1. Ge-I: PET-OMat-S (machine-learned potential) volume per atom 24.0 Å³/atom [experimental value: volume 22.64 Å³/atom (298 K, diffraction)]
2. AlMgO4Sc (space group R3m, no. 160): PBE volume per atom 11.0 Å³/atom
3. Cd3SSeTe (space group Imm2, no. 44): PBE volume per atom 30.5 Å³/atom
4. Pd4Se (space group P-42_1c, no. 114): r²SCAN volume per atom 15.9 Å³/atom
5. rhombohedral LiNbO3 (space group R3c, no. 161): SevenNet-l3i5 (machine-learned potential) volume per atom 11.1 Å³/atom [experimental value: volume 10.62 Å³/atom (293 K, diffraction)]
6. CdO6Si2Zn (space group Cm, no. 8): MACE-MPA-0 (machine-learned potential) volume per atom 10.0 Å³/atom
7. ideal beta-cristobalite GeO2: MACE-MPA-0 (machine-learned potential) volume per atom 21.4 Å³/atom [experimental value: GeO2 (P42/mnm): volume 9.26 Å³/atom (diffraction)]
8. CMgMn3 (space group Pm-3m, no. 221): r²SCAN (remark: doubtful) volume per atom 13.4 Å³/atom
9. Ge2Se3Sn2Te (space group Cm, no. 8): PBE volume per atom 27.8 Å³/atom
10. perovskite F3KMg: PET-MAD-S 1.6 (machine-learned potential) volume per atom 12.6 Å³/atom [experimental value: volume 12.67 Å³/atom (diffraction)]
11. AgTi (space group P4/nmm, no. 129): SevenNet-l3i5 (machine-learned potential) volume per atom 17.6 Å³/atom [experimental value: AgTi (P4/mmm): volume 17.17 Å³/atom (diffraction)]
12. O2Si (space group Pna2_1, no. 33): MACE-MPA-0 (machine-learned potential) volume per atom 15.7 Å³/atom [experimental value: O2Si (P3221): volume 12.55 Å³/atom (diffraction)]